{"formula": "RhSCl", "sg": "No. 186", "xc": "r²SCAN+rVV10", "calculated excess of a free layer's least direct gap over its band gap [eV]": 0.32, "depth of a free layer's highest filled level below the vacuum's [eV]": 6.38, "step in the vacuum level across a free layer [eV]": 0.10, "calculated excess of a free layer's band gap over the crystal's [eV]": 0.38, "net moment of a free layer [μB per nm²]": 0}
{"formula": "SiHBr3·H2O", "sg": "No. 1", "xc": "rev-vdW-DF2", "net magnetic moment [μB per atom]": 0.0}
{"formula": "LaIrH6", "sg": "Pa-3", "xc": "r2SCAN", "net magnetic moment [μB per atom]": 0.0}
{"formula": "Ni5Rh4Pt", "sg": "No. 88", "xc": "r2SCAN", "largest atomic moment [μB]": 0.99, "magnetisation [T]": 0.79, "size of the spin polarisation at Fermi level [%]": 53, "lead of parallel spins over the best other order [meV per magnetic atom]": 36}
{"formula": "BiHgScS4", "sg": "No. 12", "xc": "r2SCAN", "density [g/cm³]": 5.89, "energy above competing phases [meV/atom]": 24, "cohesive energy [eV/atom]": 3.65}
{"formula": "CaAuBi", "sg": "No. 216", "xc": "PBE", "net magnetic moment [μB per atom]": 0.0}
{"formula": "CuCo2Mn3O8", "sg": "No. 2", "xc": "r2SCAN", "density [g/cm³]": 5.46, "energy above competing phases [meV/atom]": 43, "cohesive energy [eV/atom]": 4.91, "states at Fermi level [per eV per atom]": 0.09}
{"formula": "RbAuUSe3", "sg": "Cmcm", "xc": "r²SCAN+rVV10", "density [g/cm³]": 7.48, "energy above competing phases [meV/atom]": -32, "cohesive energy [eV/atom]": 4.36}
{"formula": "KRh6Ge4", "sg": "No. 187", "xc": "r2SCAN", "formation energy [eV per atom]": -0.5}
{"formula": "ZnIrF7", "sg": "No. 74", "xc": "r2SCAN", "volume [Å³ per atom]": 15}
{"formula": "NdNbO4", "sg": "I41/amd", "xc": "PET-OMat, Reuss's bound at 300 K (on a structure that the potential relaxed and DFT didn't)", "Reuss bulk modulus at 300 K by a learned potential [GPa]": 110}
{"formula": "AuScF6", "sg": "No. 63", "xc": "r²SCAN+rVV10", "shear modulus [GPa]": 18, "Young's modulus [GPa]": 47}
{"formula": "Na2HgO2", "sg": "No. 139", "xc": "r2SCAN", "bulk modulus [GPa]": 51}
{"formula": "ScRhSe", "sg": "No. 216", "xc": "r²SCAN+rVV10", "density [g/cm³]": 6.88, "energy above competing phases [meV/atom]": 216, "cohesive energy [eV/atom]": 5.41, "states at Fermi level [per eV per atom]": 0.01}
{"formula": "α-MoTe2", "xc": "r2SCAN", "volume [Å³ per atom]": 27, "experimental value": "volume 24.96 Å³/atom (diffraction)"}
{"formula": "L12 MnZn3", "xc": "r2SCAN", "volume [Å³ per atom]": 14, "experimental value": "volume 14.38 Å³/atom (diffraction)"}
{"formula": "Co2Si3", "sg": "No. 116", "xc": "r2SCAN", "volume [Å³ per atom]": 12}
{"formula": "RbAuI3", "sg": "No. 12", "xc": "r²SCAN+rVV10", "volume [Å³ per atom]": 40, "experimental value": "volume 40.85 Å³/atom (295 K, diffraction)"}
{"formula": "K2HgSnTe4", "sg": "No. 121", "xc": "r²SCAN+rVV10", "bulk modulus [GPa]": 21}
{"formula": "HoCu4In", "sg": "No. 216", "xc": "r2SCAN", "density [g/cm³]": 9.72, "states at Fermi level [per eV per atom]": 0.05}
{"formula": "CaYTa2N4", "sg": "No. 58", "xc": "r2SCAN", "formation energy [eV per atom]": -1.5}
{"formula": "Ta4Re2GeB", "sg": "No. 123", "xc": "r2SCAN", "volume [Å³ per atom]": 15}
{"formula": "YMgCuP2", "sg": "No. 156", "xc": "HSE06", "calculated least direct gap [eV]": 1.96}
{"formula": "LuOI", "sg": "No. 166", "xc": "r²SCANh", "calculated least direct gap [eV]": 3.09, "calculated band gap with spin-orbit coupling [eV]": 2.67, "density [g/cm³]": 7.62, "energy above competing phases [meV/atom]": 77}